Calculated properties

| Crystal | Space group | Case | Functional | Remark | Result | experimental value |
|---|---|---|---|---|---|---|
| HgSn2Pb3Te6 | C2/m, #12 | - | HSE06 | - | theoretical band gap Eg 0.00 eV | - |
| InHgI | F-43m, #216 | - | B1WC | - | theoretical band gap Eg 2.25 eV | - |
| CaBi2ZrO6 | R3 | at 1.5 GPa | r2SCAN | - | average volume per atom 14.8 Å³ per atom | - |
| AlGa3Te6 | P1 | - | B3LYP | without LO-TO splitting | top zone-centre optical mode 332 cm⁻¹ | - |
| ZnAgSO4F | C2/c, #15 | at the lattice parameters of NaZnSO4F | HSE06 | - | theoretical band gap Eg 4.67 eV | - |
| LiZrRuBi | F-43m | - | SCAN+rVV10 | - | conduction-band effective mass 0.31 m_0 | - |
| CdRuSrH6 | R3m, #160 | - | PBEsol | without LO-TO splitting | top zone-centre optical mode 1854 cm⁻¹ | - |
| Ga3Rh2Ru | P4/mmm, #123 | - | r2SCAN | - | mass density 10.59 g/cm^3; mean distance to the closest neighbouring atom 2.580 Å; length of lattice vector a 3.006 Å; unit-cell edge length c 8.957 Å; mean Ru-site bond distance (CN = 8) 2.570 Å | - |
| CaS2 | Immm | on the lattice of BaS2 | HSE06 | - | mean distance to the closest neighbouring atom 2.480 Å; mean Ca-site bond distance (CN = 8) 3.226 Å | - |
| Zr2Lu3YP6 | Amm2, #38 | (010) in-plane biaxial strain of +0.75% | PET-OMAD-S (machine-learned potential) | - | average volume per atom 19.8 Å³ per atom | - |
| Ca2MgNBi | P4/mmm | - | PBEsol | - | average volume per atom 20.8 Å³ per atom | - |
| In3Sc | Fm-3m, #225 | - | SevenNet-0 (machine-learned potential) | - | average volume per atom 24.2 Å³ per atom | In3Sc (Pm-3m): volume 22.18 Å³/atom (diffraction) |
| W2SrBa2O9 | R-3m, #166 | sheared by +2.25% between the [1-100] and [0001] axes | rSCAN | - | theoretical band gap Eg 3.12 eV | - |
| Mg4La2AlInO2 | I4/mmm | - | MACE-MPA-0 (machine-learned potential) | - | formation energy from the elements -1.20 eV atom⁻¹ | - |
| Al5InAs3P3 | P3m1, #156 | (0001) in-plane biaxial strain of -1% | HSE06 | - | average volume per atom 22.2 Å³ per atom | - |
| PtCu5 | P-62m | - | EAM (force field) | - | average volume per atom 11.7 Å³ per atom | - |
| MoWO6 | Cmm2 | - | HSE06 | - | highest Γ-point phonon frequency of the simulation cell 1067 cm⁻¹ | - |
| LiNa2Sb | P63/mmc, #194 | - | PET-MAD-S 1.6+D3(BJ) (machine-learned potential) | - | elastic tensor component C44 14.78 GPa; Poisson's ratio (Hill) 0.176; speed of sound (longitudinal, polycrystalline) 4.175 km s⁻¹; polycrystalline transverse sound velocity 2.618 km s⁻¹; Debye characteristic temperature from elastic data 294.3 K | - |
| D019 WIr3 | P63/mmc | - | HSE06 | without LO-TO splitting | top zone-centre optical mode 206 cm⁻¹ | - |
| InTeS | Cmcm, #63 | under 3 GPa pressure | HISS | without LO-TO splitting | top zone-centre optical mode 271 cm⁻¹ | - |
| BaCs2Cl4 | I4/mmm, #139 | - | r2SCAN | - | minimum optical phonon frequency ω_min at the Γ point (imaginary modes negative) -38.11 cm⁻¹; direction-averaged optical dielectric constant 2.287; orientationally averaged refractive index in the long-wavelength limit 1.512; double refraction (ne − no) 0.022 | - |
| RbCdCl3 (rubidium cadmium chloride) | P63/mmc, #194 | (10-10) in-plane biaxial strain of +1.5% | optB86b-vdW | - | theoretical smallest direct gap 3.443 eV | - |
| SnGaYAg | Pmmm, #47 | at the lattice parameters of MgYGaSn | r2SCAN | - | mean distance to the closest neighbouring atom 3.112 Å; mean Ag-site bond distance (CN = 12) 3.167 Å | - |
| Cu2Mg2Ca | I4/mmm, #139 | - | MS1 | - | average volume per atom 20.7 Å³ per atom | - |